Computed values

crystal & space group & system & method & calculated VBM–CBM gap [eV] & measured \\
\hline
baddeleyite-type hafnia & - & - & r2SCAN & 4.59 & band gap 5.7 eV (monoclinic) \\
Zn$_3$CuTe$_4$ & P$\bar{4}$3m & +2% biaxial strain in (110), no Poisson relaxation & PBEsol & 0.00 & - \\
As$_2$SSe$_2$ & R$\bar{3}$m & biaxial ε$_∥$ = -0.75%, (0001) plane & PBE0-1/3 & 1.71 & unstrained As2SSe2 (amorphous): optical gap 1.94 eV \\
ZrCuSiAs-type ZnLaAsO & - & - & HSE06 & 1.35 & band gap 1.5 eV (tetragonal ZrCuSiAs-type, quoted from earlier work) \\
ordered Mg$_{0.5}$Hg$_{0.5}$Te & P3m1 & at a pressure of 1 GPa & HSEsol & 0.98 & - \\
MgPb$_4$S$_5$ & R$\bar{3}$m & - & HSE06 & 0.77 & - \\
WTi$_2$Ge$_2$Si$_4$ & C222 & - & BLYP & 0.00 & - \\
Al$_5$AgNi$_4$ & P4/mmm & - & HSE03 & 0.00 & - \\
Al$_2$MgGeN$_4$ & I$\bar{4}$2m & +3% biaxial strain in (100), no Poisson relaxation & HSE06 & 4.12 & - \\
GaAl$_2$InBAs$_5$ & Cm & biaxial ε$_∥$ = +3%, (001) plane & WC & 0.61 & - \\
β-Cu2HgI4 & I-42m & +1.5% uniaxial strain along [001] & HSE06 & 1.92 & Cu2HgI4 (I-42m): band gap 1.96 eV (film, optical measurement) \\
orthorhombic zinc germanium nitride & Pna2$_1$ & uniaxially strained by +1% along [100] & HSE06 & 3.26 & unstrained ZnGeN2 (orthorhombic, Pna21): band gap 3.3 eV (direct) \\
Ge$_3$Sb$_2$SeTe$_5$ & R3m & - & HSE03 & 0.00 & - \\
Ti$_2$O$_3$ (titanium(III) oxide) & Immm & - & HSE06 & 0.00 & Ti2O3 (corundum): band gap 0.1 eV (approximate, low-temperature semiconducting phase) \\
GeSiO4 & Cmmm & +1.6% biaxial strain in the (010) plane & vdW-DF2 & 1.63 & - \\
GaKPH & P3m1 & - & SOGGA11-X & 4.57 & - \\
SnSi$_2$ & I$\bar{4}$m2 & at a pressure of 4 GPa & HSE06 & 0.73 & - \\
Mo$_4$RuNb & P3m1 & - & HSE06 & 0.00 & - \\
hexagonal delafossite CuYO$_2$ & - & uniaxially strained by -0.8% along [0001] & MS-B86bl & 2.82 & unstrained CuYO2 (phase not stated): optical gap 3.5 eV \\
Lu2YAlO6 & R-3 & - & LC-ωPBE & 11.15 & - \\
SrGa2SiN4 & I-42m & - & HSE06 & 2.46 & - \\
Be$_4$SO$_3$ & P$\bar{4}$3m & - & AM05 & 2.46 & - \\
Ga$_4$SiO$_8$ & C2/m & - & r2SCAN & 3.41 & - \\
PtTiGe & P6$_3$mc & - & r2SCAN & 0.00 & - \\
Hg$_2$GeSiBi$_4$ & I$\bar{4}$ & - & LDA & 0.00 & - \\
MgNiY$_2$ & P4/mmm & - & PBEsol & 0.00 & - \\
YWN3 & R3c & -1% uniaxial strain along [11-20] & PBEsol & 1.43 & - \\
ScGdO$_2$ & R$\bar{3}$m & at a pressure of 12 GPa & HISS & 0.00 & - \\
Sr$_2$SnO$_4$ (strontium orthostannate) & Cmce & - & r2SCAN+D3(BJ)-ATM & 3.74 & optical gap 4.6 eV (roughly, at an unstated temperature, by optical absorption) \\
MgSrO$_2$ & I4$_1$/amd & - & MS2 & 3.63 & - \\
Zn$_2$AuCa & R3m & - & HSE06 & 0.00 & - \\
Ga$_2$B$_6$N$_5$P$_3$ & P3m1 & constrained to the Al$_2$B$_6$N$_5$P$_3$ lattice & r2SCAN & 0.63 & - \\